MnFe2Pt intermetallic in I4/mmm, (100) surface, 3.6 Å film by hybrid DFT (HSE06) (remark: not the ground state) -> calculated Eg 0.00 eV
lithium silver molybdenum oxide (LiAgMoO4) in I-4, (100) surface, 7.6 Å film by hybrid DFT (HSE06) -> calculated Eg 4.39 eV
cadmium zinc sulfide (CdZn2S3) in Imm2, (100) surface, 9.7 Å film by HISS -> calculated Eg 3.61 eV
ordered Cd0.5Hg0.5S0.5Se0.5 in Pmn21, (100) surface, 10.6 Å film by HISS -> calculated Eg 2.19 eV
lithium tin sulfide (LiSnS2) in R-3m, (11-20) surface, 9.4 Å film by hybrid DFT (HSE06) -> calculated Eg 0.00 eV
MoPd5, (10-10) film, about 8 Å thick ({11-20} on the underlying hexagonal axes), with Ag for the outermost Pd by WC -> calculated Eg 0.00 eV
SrAu5Ga in I-4m2, (100) surface, 3.6 Å film by hybrid DFT (HSE06) -> calculated Eg 0.00 eV
Sr3MgCd3La intermetallic in I4/mmm by vdW-DF-cx -> calculated Eg 0.00 eV
MgYSn2 intermetallic in I4/mmm, (100) surface, 9.0 Å film by SCAN+rVV10 -> calculated Eg 0.00 eV
manganese zinc nitride (MnZn2N3) in Cmc21 by hybrid DFT (HSE06) (remark: not the ground state; doubtful) -> calculated Eg 0.78 eV
ordered Sc0.4In0.4Ga0.2N in Immm, (010) surface, 9.1 Å film by hybrid DFT (HSE06) -> calculated Eg 1.75 eV
sodium lithium antimonide (NaLi2Sb) in Fm-3m by hybrid DFT (HSE06) -> calculated Eg 1.23 eV
HfSn2SiO8 in Immm, (010) surface, 9.8 Å film by DFT (LDA) -> calculated Eg 1.06 eV
BaLaAu2Sn2 intermetallic in P-3m1, (11-20) surface, 4.8 Å film by hybrid DFT (HSE06) -> calculated Eg 0.00 eV
HfTi2Al2 intermetallic in P4/mbm by mBEEF -> calculated Eg 0.00 eV
La3GeN, (100) surface slab, about 10 Å thick (on the ordered crystal's own axes) by HSE12s -> calculated Eg 0.00 eV
AgGaOS in P21/c by hybrid DFT (HSE06) -> calculated Eg 1.77 eV
tantalum palladium telluride (TaPdTe5) in Cmcm, isolated sheet, 1 layer by DFT (LDA) -> calculated Eg 0.00 eV [lab value: bulk TaPdTe5 (layered orthorhombic, Cmcm): band gap = 0 eV (metallic, no gap)]
PdAuIn2 intermetallic in P-3m1, (10-10) surface, 7.3 Å film by hybrid DFT (HSE06) -> calculated Eg 0.00 eV
YAgS2 in C2 by DFT (PBEsol) -> calculated Eg 0.97 eV
yttrium copper silicide (YCu2Si2) in I4/mmm, (100) surface, 7.9 Å film by hybrid DFT (HSE06) -> calculated Eg 0.00 eV
tantalum selenide (Ta2Se5) in Pmmn by r2SCAN+D3(BJ) -> calculated Eg 0.87 eV
ZrNiAuAl in P-3m1, (10-10) surface, 11.0 Å film by N12 -> calculated Eg 0.00 eV
YAuIn intermetallic in P-62m, (10-10) surface, 19.8 Å film by DFT (LDA) -> calculated Eg 0.00 eV
Pb4SnSe2Te3 in C2/m by HISS -> calculated Eg 0.83 eV
V5Al intermetallic in Cmmm, (100) surface, 4.3 Å film by DFT (LDA) -> calculated Eg 0.00 eV
ordered Cd0.2Hg0.8Se0.6Te0.4 in Imm2 by vdW-DF3-opt2 -> calculated Eg 0.00 eV
calcium silver nitride (Ca2AgN) in Cmcm, (110) surface, 10.4 Å film by DFT (r2SCAN) (remark: doubtful: so small a gap may close between the k-points) -> calculated Eg 0.05 eV
V2MoPd intermetallic in P4/mmm by DFT (PBEsol) -> calculated Eg 0.00 eV
In3Al3Se2Te4 in Cm by rev-vdW-DF2 -> calculated Eg 0.97 eV
PtAu8Ag6 intermetallic in R-3, (0001) surface, 11.6 Å film by hybrid DFT (HSE06) -> calculated Eg 0.00 eV
SrCu3Ge2 in C2/m, (100) surface, 14.2 Å film by r2SCAN+D3(BJ)+SOC -> calculated Eg 0.00 eV